First-principles data

[SevenNet-l3i5 (machine-learned potential)] ferroelectric LiTaO3: atomic volume = 10.9 Å³ per atom; vs observed: volume = 10.57 Å³/atom (293 K, diffraction)
[Stillinger-Weber (force field)] CdHg2Te3 [Imm2, orthorhombic]: atomic volume = 33.8 Å³ per atom
[MACE-MPA-0 (machine-learned potential)] NiAl [P213, cubic]: atomic volume = 12.3 Å³ per atom; vs observed: NiAl (Pm-3m): volume = 11.96 Å³/atom (diffraction)
[rigid-ion Morse (force field)] clinoenstatite-type MgGeO3: atomic volume = 11.6 Å³ per atom; vs observed: volume = 10.88 Å³/atom (293 K, diffraction)
[PBEsol] MnAsO3 [R3m, rhombohedral]: atomic volume = 12.5 Å³ per atom
[PBEsol] HfVNiSi2 [I-4m2, tetragonal]: atomic volume = 14.3 Å³ per atom
[r2SCAN] MgHgZnTe3 [P3m1]: atomic volume = 32.6 Å³ per atom
[PBE] Hf2NbZr3Zn6 [Cmm2]: atomic volume = 18.2 Å³ per atom
[r2SCAN] 2H-SiC [P63mc]: atomic volume = 10.3 Å³ per atom; vs observed: volume = 10.34 Å³/atom (diffraction)
[PBE+D3(BJ)] ScGaS3 [P3m1, trigonal]: atomic volume = 21.0 Å³ per atom
[PBE] Co2FeAl [P4/mmm]: atomic volume = 11.7 Å³ per atom
[CHGNet 0.3.0 (machine-learned potential)] TiCoSi [P-62m, hexagonal]: atomic volume = 13.1 Å³ per atom
[LDA] 2H graphite (C) (remark: doubtful: the pseudopotential, basis or grid may have caused an error): atomic volume = 8.3 Å³ per atom; vs observed: volume = 8.82 Å³/atom (diffraction)
[PBE] ordered MoAs0.5P0.5 [Pmn21, orthorhombic]: atomic volume = 15.5 Å³ per atom
[SevenNet-0 (machine-learned potential)] GaSc3SeTe5 [Pm, monoclinic]: atomic volume = 30.7 Å³ per atom
[PBE] Al3Ag [Pm-3m]: atomic volume = 16.9 Å³ per atom